DFT results

NaYCS (C2/m, no. 12) by r²SCAN+rVV10 → mean atomic volume 18.4 Å³/atom
In2Te3 (Imm2) by r²SCAN+rVV10 → mean atomic volume 36.0 Å³/atom [experiment: In2Te3 (F-43m): volume = 35.18 Å³/atom (diffraction)]
orthorhombic magnesium germanium nitride (Pna2_1, no. 33) by r²SCAN+rVV10 → mean atomic volume 11.7 Å³/atom
Pt2H (Cm), no spin by r²SCAN+rVV10 → mean atomic volume 11.9 Å³/atom